First-principles data

Compound	Space group	Case	Functional	Remark	Result	expt.
InGaS2	P-3m1	-	PET-OMat-S+D3(BJ) (machine-learned potential)	-	formation energy -0.63 eV/atom	-
ordered Sn0.25Ge0.375Si0.375	Cm, #8	-	optB88-vdW	doubtful: it includes the strain energy of another functional's geometry	formation energy 0.12 eV/atom	-
ZrTi3Si8	Amm2	+1.6% uniaxial strain along [010]	DFT (r2SCAN)	-	near-Fermi-level density of states (DOS, window half-width ≈ 0.4 eV) 0.275 states/eV per atom; energy relative to the unstrained structure 2.593 meV/atom; applied uniaxial stress (σ > 0 for tension) 3.653 GPa	-
NbO2	I41/amd	-0.5% biaxial strain in the (001) plane	RPBE	-	volume per atom 12.2 A^3/atom	unstrained NbO2 (I41/a): volume 11.59 Å³/atom (diffraction)
rutile NiF2	P42/mnm	-	DFT-PBEsol	not the ground state	formation energy -1.64 eV/atom	formation enthalpy -652 kJ/mol (rutile)
ZrSiO4	Cmmm	-	DFT-PBE	-	isotropic shear modulus μ (Hill approximation) 121.0 GPa; Young's modulus (Voigt–Reuss–Hill average) 309.0 GPa	ZrSiO4 (I41/amd): shear modulus 109.3 GPa (single crystal, 295 K, Voigt-Reuss-Hill average of measured adiabatic elastic constants); ZrSiO4 (zircon, I41/amd): Young's modulus 206 GPa
ordered In0.75Ga0.25P	P-43m, #215	on the lattice of In3GaAs4	DFT (LDA)	-	computed band gap 0.00 eV	In0.75Ga0.25P (P63mc): band gap 1.6 eV (nanostructure, 10 K, photoluminescence assigned to band-to-band emission)
TiHfMo2O8	Immm, #71	on the lattice of Zr2HfTiO8	DFT-PBE	-	near-Fermi-level density of states (DOS, window half-width ≈ 0.4 eV) 0.397 states/eV per atom; electron spin polarization in an energy window around EF 82.26 %; highest spin moment of any atom 1.575 Bohr magnetons	-